DFT results

At the DFT (PBE) level, the (110) surface of Fe2CoPd [P4/mmm, #123] (3.9 Å film) shows an average nearest-neighbor distance of 2.421 Å, a distance between the top and bottom atomic planes of the slab of 1.956 Å and a shortest interatomic distance of 2.343 Å. At the DFT (PBEsol) level, the (11-20) surface of TiHfCN [R-3m, #166] (6.3 Å film) shows a surface energy γ of 3.4 J m⁻². At the DFT (PBEsol) level, In2Ga6As6BiP [Imm2, #44] shows a theoretical density of 5.612 g/cm3, an average nearest-neighbor distance of 2.474 Å, a lattice constant a of 8.235 Å, a length of lattice vector b of 8.238 Å, a cell length c of 11.67 Å and an avg. distance from Bi to its 4 NNs of 2.654 Å. According to DFT (PBEsol), neutral B(Co) (next to 3 B) in tau-Co23B6 (29-atom cell) has a mean outward NN displacement Δr around the defect of -0.003 Å and a largest atomic shift in the host crystal of 0.431 Å. When bulk Sn (Fd-3m) is measured, the band gap is 0 eV (at an unstated temperature). At the DFT (PBE) level, the (100) surface of elemental tin [Imma, #74] (8.6 Å film) shows a theoretical electronic band gap of 0.0 eV. According to MACE-MPA-0 (machine-learned potential), Si7CGe6 [Cm, #8] has a heat of formation of 0.1 eV/atom. At the SCAN level, ordered InGaMg0.5Cd0.5O4 [Pm, #6] (remark: doubtful: it includes the strain energy of another functional's geometry) shows a heat of formation of -2.0 eV/atom. At the MEAM (force field) level, the (100) surface of CoNiAl2 [Pmma, #51] (4.0 Å film) shows a surface energy γ of 1.5 J m⁻². At the DFT (PBE) level, CrFeB4 [P-6m2, #187] shows a DOS near EF (about ±0.4 eV) of 0.465 states/eV per atom. According to PET-OMat-S (machine-learned potential), VSiC2 [R3m, #160] has a volume of 11 Å^3/atom. According to MACE-MPA-0 (machine-learned potential), Sr2Sb2BiP [Imma, #74] has a heat of formation of -0.6 eV/atom. At the DFT (PBE) level, a neutral P-on-Al antisite in Ga2AlP3 [Imm2] (30-atom cell, from the pure elements) (remark: doubtful: it includes the strain energy of another functional's geometry) shows an E_f of 3.2 eV.